{"compound": "marcasite-type rhodium pernitride", "system": "+1.6% uniaxial strain along [010]", "method": "PBEsol", "electronic density of states near the Fermi level (within about 0.2 eV) [states/eV per atom]": 0.474, "E_strained − E_unstrained [meV atom⁻¹]": 4.162, "longitudinal stress in uniaxial tension (+) or compression (−) [GPa]": 9.636}
{"compound": "V3CoNi2Si3", "space_group": "P3m1", "method": "r2SCAN", "electronic density of states near the Fermi level (within about 0.2 eV) [states/eV per atom]": 0.764}
{"compound": "MgCrMn2B4", "space_group": "Pmmm", "method": "HSE06", "electronic density of states near the Fermi level (within about 0.2 eV) [states/eV per atom]": 0.181, "Voigt–Reuss–Hill shear modulus [GPa]": 162.3, "Young's modulus (Voigt–Reuss–Hill average) [GPa]": 386.9, "VRH Poisson's ratio": 0.192, "isotropic aggregate V_P [km/s]": 8.879, "transverse elastic wave velocity in the polycrystal [km/s]": 5.480}
{"compound": "θ-Ni2Si", "space_group": "P63/mmc", "method": "WC", "electronic density of states near the Fermi level (within about 0.2 eV) [states/eV per atom]": 0.574}
{"compound": "MoCo4Al5", "space_group": "P4/mmm", "system": "-2.4% biaxial strain in the (001) plane", "method": "r2SCAN+SOC", "electronic density of states near the Fermi level (within about 0.2 eV) [states/eV per atom]": 0.454, "average in-plane stress (tensile positive) [GPa]": -4.440}
{"compound": "corundum-type titanium(III) oxide", "method": "r2SCAN", "electronic density of states near the Fermi level (within about 0.2 eV) [states/eV per atom]": 0.454}
{"compound": "Mn4FePtNi4", "space_group": "P4mm", "method": "PBEsol", "electronic density of states near the Fermi level (within about 0.2 eV) [states/eV per atom]": 0.898, "spin polarization near the Fermi level [%]": -22.64, "Voigt–Reuss–Hill shear modulus [GPa]": 53.33, "Young's modulus (Voigt–Reuss–Hill average) [GPa]": 145.1, "single-crystal elastic constant C11 [GPa]": 206.9, "single-crystal elastic constant C12 [GPa]": 187.8}
{"compound": "Ir4NiCu", "space_group": "P3m1", "method": "TM", "remark": "doubtful: the cell isn't fully relaxed", "electronic density of states near the Fermi level (within about 0.2 eV) [states/eV per atom]": 1.331}
{"compound": "Co3PtAl2", "space_group": "Cm", "method": "HSE06", "electronic density of states near the Fermi level (within about 0.2 eV) [states/eV per atom]": 0.270, "spin polarization near the Fermi level [%]": -7.62, "largest local spin magnetic moment μ_spin [μ_B]": 1.912}
{"compound": "BeSe2", "space_group": "P63/mmc", "system": "at 2 GPa", "method": "PBEsol", "electronic density of states near the Fermi level (within about 0.2 eV) [states/eV per atom]": 0.182, "ΔH relative to Pnnm [meV atom⁻¹]": 89.95}
{"compound": "Co3Si", "space_group": "P63/mmc", "system": "+1.5% uniaxial strain along [1-100]", "method": "r2SCAN+rVV10", "electronic density of states near the Fermi level (within about 0.2 eV) [states/eV per atom]": 0.914, "E_strained − E_unstrained [meV atom⁻¹]": 2.792, "longitudinal stress in uniaxial tension (+) or compression (−) [GPa]": 5.870}
{"compound": "Nb3WS6", "space_group": "R3", "method": "PBEsol", "remark": "doubtful: the average over energy may be far from the value at the Fermi level itself, and can even change the other way", "electronic density of states near the Fermi level (within about 0.2 eV) [states/eV per atom]": 0.570}
{"compound": "La3In2Ge4", "space_group": "C2/m", "method": "HSE06", "electronic density of states near the Fermi level (within about 0.2 eV) [states/eV per atom]": 0.336}
{"compound": "La3IrNi2Pb3", "space_group": "P-62m", "system": "-0.75% biaxial strain in the (0001) plane", "method": "r2SCAN", "electronic density of states near the Fermi level (within about 0.2 eV) [states/eV per atom]": 0.450, "E_strained − E_unstrained [meV atom⁻¹]": 1.020, "average in-plane stress (tensile positive) [GPa]": -0.943}
{"compound": "MnAu2Ag6", "space_group": "P-1", "system": "+2% uniaxial strain along [100], other dimensions held", "method": "v2-sregTM", "electronic density of states near the Fermi level (within about 0.2 eV) [states/eV per atom]": 0.335, "spin polarization near the Fermi level [%]": -17.36, "largest local spin magnetic moment μ_spin [μ_B]": 4.061}
{"compound": "FePd2PtNi4", "space_group": "Pmmm", "method": "r2SCAN+rVV10", "electronic density of states near the Fermi level (within about 0.2 eV) [states/eV per atom]": 0.943, "spin polarization near the Fermi level [%]": -68.81, "largest local spin magnetic moment μ_spin [μ_B]": 3.316}
{"compound": "Cr4Mo3", "space_group": "C2/m", "method": "r2SCAN-L", "electronic density of states near the Fermi level (within about 0.2 eV) [states/eV per atom]": 0.755}
{"compound": "TaMo2", "space_group": "Fd-3m", "system": "on the lattice of TaCr2", "method": "PBEsol", "electronic density of states near the Fermi level (within about 0.2 eV) [states/eV per atom]": 1.173, "Voigt–Reuss–Hill shear modulus [GPa]": 65.29, "Young's modulus (Voigt–Reuss–Hill average) [GPa]": 188.2, "single-crystal elastic constant C11 [GPa]": 594.0, "single-crystal elastic constant C12 [GPa]": 499.8, "single-crystal elastic constant C44 [GPa]": 81.29}
{"compound": "In3GaBi4", "space_group": "R-3m", "method": "PBEsol", "electronic density of states near the Fermi level (within about 0.2 eV) [states/eV per atom]": 0.620}
{"compound": "VWZn", "space_group": "P3m1", "system": "+1% biaxial strain in the (11-20) plane", "method": "r2SCAN", "electronic density of states near the Fermi level (within about 0.2 eV) [states/eV per atom]": 0.751, "mean carrier speed at the Fermi energy [10⁵ m/s]": 2.973, "E_strained − E_unstrained [meV atom⁻¹]": 3.458, "average in-plane stress (tensile positive) [GPa]": 3.600}
{"compound": "BaCa2Ag2Ga2", "space_group": "R-3m", "method": "SCAN+rVV10", "electronic density of states near the Fermi level (within about 0.2 eV) [states/eV per atom]": 0.795}
{"compound": "D022 vanadium trialuminide", "system": "+1.2% shear strain between [100] and [001]", "method": "PBEsol", "electronic density of states near the Fermi level (within about 0.2 eV) [states/eV per atom]": 0.255, "mean carrier speed at the Fermi energy [10⁵ m/s]": 1.995, "E_strained − E_unstrained [meV atom⁻¹]": 0.692, "shear stress [GPa]": 1.275}
{"compound": "Ir5Ni", "space_group": "Cmmm", "method": "r2SCAN", "electronic density of states near the Fermi level (within about 0.2 eV) [states/eV per atom]": 1.205}
{"compound": "Ni2Cu3", "space_group": "Immm", "method": "rev-vdW-DF2", "electronic density of states near the Fermi level (within about 0.2 eV) [states/eV per atom]": 0.979, "spin polarization near the Fermi level [%]": -27.99, "largest local spin magnetic moment μ_spin [μ_B]": 0.151}
{"compound": "Sn3S", "space_group": "Pmm2", "system": "+3% biaxial strain in the (001) plane", "method": "LDA", "remark": "doubtful: the k-mesh, or the interpolation on it, may be too coarse", "electronic density of states near the Fermi level (within about 0.2 eV) [states/eV per atom]": 0.424, "mean carrier speed at the Fermi energy [10⁵ m/s]": 7.205}
{"compound": "fcc cobalt", "system": "-2% uniaxial strain along [001]", "measured": "Co (cubic close-packed (fcc), nanocrystalline, Fm-3m): ordered moment 1.8 μB (film, 21.6 nm, for Co, 300 K, SQUID magnetometry)", "method": "PBEsol+SOC", "electronic density of states near the Fermi level (within about 0.2 eV) [states/eV per atom]": 1.159, "largest local spin magnetic moment μ_spin [μ_B]": 1.625, "largest single-atom μ_orb (magnitude) [μ_B]": 0.067}
{"compound": "Ta5Rh", "space_group": "Cmmm", "system": "+1% uniaxial strain along [100]", "method": "HSE03", "electronic density of states near the Fermi level (within about 0.2 eV) [states/eV per atom]": 0.596, "E_strained − E_unstrained [meV atom⁻¹]": 0.998, "longitudinal stress in uniaxial tension (+) or compression (−) [GPa]": 1.572}
{"compound": "Li2CaAg2Bi2", "space_group": "R-3m", "method": "HSE06", "electronic density of states near the Fermi level (within about 0.2 eV) [states/eV per atom]": 0.121}
{"compound": "TiCuSi", "space_group": "P63/mmc", "method": "r2SCAN", "electronic density of states near the Fermi level (within about 0.2 eV) [states/eV per atom]": 0.386, "Voigt–Reuss–Hill shear modulus [GPa]": 93.04, "Young's modulus (Voigt–Reuss–Hill average) [GPa]": 233.2, "single-crystal elastic constant C11 [GPa]": 315.0, "single-crystal elastic constant C12 [GPa]": 110.7, "single-crystal elastic constant C13 [GPa]": 102.4}
{"compound": "MoWS6", "space_group": "P4mm", "method": "AM05", "electronic density of states near the Fermi level (within about 0.2 eV) [states/eV per atom]": 0.260}
{"compound": "CaCoNiGa2", "space_group": "P42/mmc", "method": "v2-sregTM", "electronic density of states near the Fermi level (within about 0.2 eV) [states/eV per atom]": 0.533}
{"compound": "TiNb2Si3Ge3", "space_group": "C2", "method": "rev-vdW-DF2", "electronic density of states near the Fermi level (within about 0.2 eV) [states/eV per atom]": 0.275}